Calculated properties

At the vdW-DF3-opt2 level, chalcopyrite zinc germanium arsenide shows a bulk modulus B_0 of 62 GPa. According to vdW-DF3-opt2, Ti₂InC MAX phase has a cell parameter a of 3.124 angstrom and a length of lattice vector c of 14.060 angstrom. Experimentally, it has a = 3.134, c = 14.077 Å (polycrystal, X-ray diffraction). At the B3LYP level, BiSbTeSe₂ (R3m) (remark: it relaxed far from the starting structure) shows a high-frequency relative permittivity of 10.1. Measurements on BiSbTeSe2 (alloy, R-3m) find an electronic permittivity of 35 (in the basal plane, infrared reflectance and interference fringes). According to r2SCAN+D4, barium (Im3̄m) has a bulk modulus B_0 of 9 GPa. Measurements on it find a bulk modulus of 10.3 GPa (bcc). At the MS2 level, alpha-Zr (P63/mmc) shows an isotropic shear modulus of 43.1 GPa, an isotropic Young's modulus of 113 GPa, an isotropic transverse contraction ratio of 0.306, an elastic stiffness constant C11 of 158 GPa, an elastic stiffness constant C12 of 60.8 GPa and an elastic stiffness constant C13 of 64.9 GPa. Experiment gives it a shear modulus of 34 GPa (polycrystal), a Young's modulus of 94.5 GPa (hcp, average), a Poisson's ratio of 0.33 (298 K, crystal bar), a C11 of 143.4 GPa (single crystal, ultrasonic), a C12 of 73 GPa (hexagonal, single crystal, 298 K) and a C13 of 65.3 GPa (single crystal, ultrasonic). At the vdW-DF3-opt2 level, BaV2O5(SeO3) (Pnma) shows a V/N of 13.9 Å3/atom. In the lab, it shows a volume of 14.02 Å³/atom (296 K, diffraction). At the RPBE level, pyrite-type MnTe2 (Pa-3) shows a cell parameter a of 6.970 angstrom. In the lab, it shows a = 6.952 Å (pyrite type). According to DFT-LDA, K2CrO4 (Pnma) (remark: without LO-TO splitting) has a maximum zone-center phonon frequency (no LO-TO splitting) of 987 cm⁻¹. At the revPBE level, cadmium tin phosphide chalcopyrite shows a formation energy from the elements of -0.12 eV/atom. When CdSnP2 (I-42d) is measured, the formation enthalpy is -89.8 kJ/mol, or -0.233 eV/atom. According to DFT-LDA, huntite-type gadolinium iron borate has a formation energy from the elements of -2.31 eV/atom. According to HSEsol, boron nitride (F4̄3m) has a bulk modulus B_0 of 413 GPa. In the lab, it shows a bulk modulus of 400 GPa (zinc blende, 300 K, adiabatic, derived from elastic constants). According to HSEsol, sodium triborate (P2₁/c) has a theoretical minimum direct band gap of 7.07 eV. At the PBE0 level, iridarsenite (iridium diarsenide) (geometry optimized with r2SCAN) shows a theoretical minimum direct band gap of 2.18 eV. According to vdW-DF-cx, TaCl3 (C2/m) has a formation energy from the elements of -1.34 eV/atom. Experiment gives TaCl3 (phase not stated) a formation enthalpy of -130.5 kcal/mol (298 K). According to MS2, chalcostibite CuSbS2 (Pnma) has a cell parameter a of 6.046 angstrom, a unit-cell edge length b of 3.797 angstrom and a length of lattice vector c of 14.251 angstrom. When CuSbS2 (Pnma) is measured, a = 6.021, b = 3.802, c = 14.501 Å (orthorhombic chalcostibite, powder XRD, on the paper's own axes). At the HSE06 hybrid DFT level, BaDy₂CuO₅ (Pnma) (remark: of the electrons alone, at long wavelengths) shows a refr. index of 2.05 and a birefringence magnitude of 0.0570. According to PBE0, forsterite (Mg2SiO4) (Pnma) has an elastic stiffness constant C33 of 330 GPa, an elastic stiffness constant C44 of 81.6 GPa and an elastic stiffness constant C66 of 66.6 GPa. At the BEEF-vdW, with its ensemble's spread level, TmAu₃ (Pmmn) shows a formation energy from the elements of -0.71 eV/atom. At the r2SCAN meta-GGA level, Rb2Cu2TiS4 (P42/mcm) shows a V/N of 23.1 Å3/atom. Experimentally, Rb2Cu2TiS4 (P42/mcm) has a volume of 22.95 Å³/atom (153 K, diffraction). According to rev-vdW-DF2, cubic vanadium monoxide (remark: in its own antiferromagnetic order) has a magnetic moment of 0.00 μB per atom. At the BEEF-vdW level, Tl2Hg3Te4 (C2/c) shows a formation energy from the elements of -0.14 eV/atom. According to rev-vdW-DF2, lanthanum tetraboride (P4/mbm) has a formation energy from the elements of -0.59 eV/atom. At the r2SCAN meta-GGA level, hexagonal dinickel phosphide shows a V/N of 10.9 Å3/atom. Experiment gives it a volume of 11.17 Å³/atom (diffraction). At the PBE0 level, BiCdO2Cl (P21/m) shows a formation energy from the elements of -1.23 eV/atom. According to r2SCAN+D3, HgCdSBr (Cmmm) has a formation energy from the elements of -0.35 eV/atom. According to B3LYP, copper nitride (Pm3̄m) (geometry optimized with r2SCAN) has a theoretical minimum direct band gap of 2.15 eV. As measured, Cu3N (Pm-3m) has a smallest direct gap of 2.21 eV (film, deposited in pure N2 at 3.5 Pa, Tauc plot). According to revPBE, TbMnO3 (Pnma) (remark: the highest of several in any direction) has a zone-centre longitudinal optic mode frequency of 643 cm⁻¹. According to G₀W₀@r2SCAN, Ba₃ThSe₇ (Imm2) (geometry from r2SCAN plus rVV10 nonlocal correlation) has a theoretical minimum direct band gap of 2.31 eV. At the revPBE+D3 level, In2BP3O12 (P63/m) shows a cell parameter a of 8.204 angstrom and a length of lattice vector c of 7.859 angstrom. In the lab, In2BP3O12 (P63/m) shows a = 8.17, c = 7.737 Å (293 K, diffraction). At the vdW-DF-cx level, anglesite (PbSO4) (Pnma) shows a cell parameter a of 8.434 angstrom, a unit-cell edge length b of 5.388 angstrom and a length of lattice vector c of 6.957 angstrom. Measurements on it find a = 8.48 Å (synchrotron powder XRD, on the paper's own axes). At the r2SCAN+D4 level, indium hydroxide (R3̄) shows a V/N of 9.0 Å3/atom. At the r2SCAN+D3 level, rocksalt sodium bromide shows a high-frequency relative permittivity of 2.75. In the lab, NaBr (Fm-3m) shows an electronic permittivity of 2.6.